DFT results

ZnMgGe₂O₆ (R3, #146), B incorporated on the Ge sublattice (B_{Ge}) (site 2 of 2), sublattice concentration 1/8 by PBEsol -> unit-cell edge length a 4.941 Å, lattice constant c 13.93 Å, average distance from the dopant site to its 6 nearest neighbors 2.135 Å, change in average atomic volume -0.756 %
HfSn₃O₈ (Pmmm, #47) by PBEsol -> unit-cell edge length a 3.202 Å, b-axis lattice constant 6.761 Å, lattice constant c 6.788 Å, mass density 7.487 g cm⁻³, mean nearest-neighbour distance 2.068 Å, mean Sn–neighbor distance (6 nearest neighbors) 2.070 Å
Si₆CGe₅ (Cm, #8) by LDA -> unit-cell edge length a 10.53 Å, b-axis lattice constant 3.749 Å, lattice constant c 12.19 Å
AlInMgO₄ (R3m, #160), Ge incorporated on the Al sublattice (Ge_{Al}), sublattice concentration 1/4 by PBEsol -> unit-cell edge length a 3.318 Å, lattice constant c 25.26 Å, average distance from the dopant site to its 5 nearest neighbors 1.914 Å, change in average atomic volume 2.440 %
high quartz (silica) by PBEsol -> unit-cell edge length a 5.080 Å, lattice constant c 5.559 Å, mass density 2.409 g cm⁻³, mean nearest-neighbour distance 1.615 Å, mean Si–neighbor distance (4 nearest neighbors) 1.615 Å [measured: a = 5.01, c = 5.446 Å (β-quartz), density 2.53 g/cm³ (β-quartz, high-temperature form)]
TaMoN2 (P-6), Nb substituting for Ta (6-fold site), 16.7% Nb by r2SCAN -> unit-cell edge length a 5.170 Å, lattice constant c 5.760 Å, average distance from the dopant site to its 6 nearest neighbors 2.167 Å, change in average atomic volume 0.044 %
Bi3AlO6 (R3), Pb substituting for Bi (site 3 of 3), 1 in 9 by PBE -> unit-cell edge length a 5.799 Å, lattice constant c 15.10 Å, average distance from the dopant site to its 6 nearest neighbors 2.658 Å, change in average atomic volume 0.242 %
CuCaP (P6₃/mmc, #194) by r2SCAN -> unit-cell edge length a 4.011 Å, lattice constant c 7.892 Å [measured: a = 4.055 Å (X-ray diffraction)]
aluminium chloride (AlCl₃) (C2/m, #12) by PBE+D3(BJ) -> unit-cell edge length a 5.942 Å, b-axis lattice constant 10.29 Å, lattice constant c 6.194 Å, mass density 2.463 g cm⁻³, mean nearest-neighbour distance 2.331 Å, lattice parameter β (conventional cell) 108.2 deg [measured: a = 5.914, b = 10.234, c = 6.148 Å (diffraction structure refinement, on the paper's own axes), density 2.44 g/cm³ (D015)]
zincblende tin carbide by PBE -> unit-cell edge length a 5.087 Å, mass density 6.594 g cm⁻³, mean nearest-neighbour distance 2.203 Å, minimum pair distance r_min (H atoms omitted) 2.203 Å
AgAl3 (P2/c) by PBE -> unit-cell edge length a 5.026 Å, b-axis lattice constant 5.740 Å, lattice constant c 4.998 Å, mass density 4.649 g cm⁻³, mean nearest-neighbour distance 2.836 Å, lattice parameter β (conventional cell) 110.7 deg
Al₂GaN₃ (R3, #146) by PBE -> unit-cell edge length a 5.467 Å, lattice constant c 15.31 Å, mass density 4.167 g cm⁻³, mean nearest-neighbour distance 1.912 Å, mean Ga–neighbor distance (4 nearest neighbors) 1.962 Å
demicheleite-(Cl) (bismuth sulfochloride) by PBE+D3(BJ) -> unit-cell edge length a 7.780 Å, b-axis lattice constant 3.987 Å, lattice constant c 9.748 Å [measured: a = 7.75, b = 3.994, c = 9.976 Å (powder X-ray diffraction, on the paper's own axes)]
ScCsCl₃ (P6₃/mmc, #194) by PBE -> unit-cell edge length a 7.645 Å, lattice constant c 5.995 Å [measured: a = 7.35, c = 6.045 Å (2H hexagonal perovskite (CsNiCl3 type))]
InGa₂Sb₃ (P3m1, #156), Zn incorporated on the In sublattice (Zn_{In}), sublattice concentration 1/4 by PBEsol -> unit-cell edge length a 4.373 Å, lattice constant c 10.80 Å, average distance from the dopant site to its 4 nearest neighbors 2.596 Å, change in average atomic volume -2.701 %
WMoO6 (P21/m) by rev-vdW-DF2 -> unit-cell edge length a 3.841 Å, b-axis lattice constant 3.738 Å, lattice constant c 14.21 Å, lattice parameter β (conventional cell) 91.67 deg
PbMgO₃ (R3c, #161) by PBEsol -> unit-cell edge length a 5.407 Å, lattice constant c 14.36 Å, mass density 7.661 g cm⁻³, mean nearest-neighbour distance 2.076 Å, minimum distance between any two atoms 2.061 Å
In₃La (Pm-3m, #221) by PBE -> unit-cell edge length a 4.796 Å [measured: a = 4.732 Å]
Si₃C₂Ge (Imm2, #44) by r2SCAN -> unit-cell edge length a 3.239 Å, b-axis lattice constant 10.12 Å, lattice constant c 4.807 Å
trigonal Te (P3121), I substituting for Te, 1 in 27 by PBE+D3(BJ) -> unit-cell edge length a 4.291 Å, lattice constant c 6.094 Å, average distance from the dopant site to its 2 nearest neighbors 3.101 Å, change in average atomic volume -0.404 %
LaNbO4 (I41/a) by PBEsol -> unit-cell edge length a 5.368 Å, lattice constant c 11.49 Å, mass density 5.937 g cm⁻³, mean nearest-neighbour distance 1.969 Å, minimum distance between any two atoms 1.867 Å [measured: LaNbO4 (monoclinic, C2/c): density 5.906 g/cm³ (powder, X-ray density, XRD unit cell)]
trinickel tetrasulfide (Ni₃S₄) (I4₁/amd, #141) by PBEsol -> unit-cell edge length a 6.577 Å, lattice constant c 9.314 Å
elpasolite Cs2LiYCl6 (Fm-3m), Rb substituting for Cs, 1 in 8 by r2SCAN -> unit-cell edge length a 10.47 Å, average distance from the dopant site to its 12 nearest neighbors 3.676 Å, change in average atomic volume -0.507 %
SnCs₂Br₃I₃ (Fmm2, #42) by PBEsol -> unit-cell edge length a 11.14 Å, b-axis lattice constant 11.24 Å, lattice constant c 11.34 Å, mass density 4.699 g cm⁻³, mean nearest-neighbour distance 3.002 Å, mean Cs–neighbor distance (12 nearest neighbors) 3.977 Å
SiSn (P3m1), Pb substituting for Sn (next to 4 Sn), 1 in 12 by PBEsol -> unit-cell edge length a 4.200 Å, lattice constant c 10.54 Å, average distance from the dopant site to its 4 nearest neighbors 2.810 Å, change in average atomic volume 0.501 %
Pd2GeSi (Pmn21) by PBE -> unit-cell edge length a 3.461 Å, b-axis lattice constant 5.828 Å, lattice constant c 6.276 Å, mass density 8.226 g cm⁻³, mean nearest-neighbour distance 2.498 Å, minimum distance between any two atoms 2.454 Å
MoWNb₂ (P2/m, #10) by PBE -> unit-cell edge length a 2.802 Å, b-axis lattice constant 4.556 Å, lattice constant c 5.356 Å, lattice parameter β (conventional cell) 99.93 deg
In2GaN3 (P3m1) by PBE -> unit-cell edge length a 3.462 Å, lattice constant c 16.94 Å
bcc iron, Ni on a lattice site (Ni_{Fe}), 3.12% Ni doping by PBE -> unit-cell edge length a 2.837 Å, average distance from the dopant site to its 8 nearest neighbors 2.466 Å, change in average atomic volume 0.607 %
W₄Ge₃Si₅ (Amm2, #38) by r2SCAN -> unit-cell edge length a 3.254 Å, b-axis lattice constant 6.511 Å, lattice constant c 15.89 Å
TiGeO₄ (Cmmm, #65), N incorporated on the O sublattice (N_{O}) (next to 2 Ge and 1 Ti), 12.5% N doping by r2SCAN -> unit-cell edge length a 6.414 Å, b-axis lattice constant 6.522 Å, lattice constant c 2.912 Å, average distance from the dopant site to its 3 nearest neighbors 1.986 Å, change in average atomic volume 2.267 %
MoTiSe2Te2 (P3m1), Bi substituting for Se (next to 3 Ti), 1 in 8 by r2SCAN+D3(BJ) -> unit-cell edge length a 3.498 Å, lattice constant c 13.63 Å, average distance from the dopant site to its 3 nearest neighbors 2.884 Å, change in average atomic volume 1.314 %